Crystal, Symmetry, Case, Functional, Mean atomic volume [Å3/atom], experimental value
Zr2NbC3, P6_3/mmc, -, DFT (PBEsol), 12.1, -
Zr2Mo3Al, P6_3/mmc, -, r2SCAN meta-GGA, 17.9, -
Fe5TiO9, P3c1, -, r2SCAN meta-GGA, 10.1, -
Ba2CaMoO6, I4/m, -, r²SCAN+U, 14.8, Ba2CaMoO6 (Fm-3m): volume 14.71 Å³/atom (diffraction)
RbSn2B7N7(PF6)F4, Pc, -, HSE06 hybrid DFT, 17.8, -
BiInO3 (bismuth indate), Pbam, spin-restricted, r²SCANh, 14.2, BiInO3 (Pna21): volume 13.99 Å³/atom (diffraction)
Mg7Ga3, P6_3mc, -, r2SCAN meta-GGA, 20.8, -
Cd2ZnAlSi2As5S, P1, -, r2SCAN meta-GGA, 23.1, -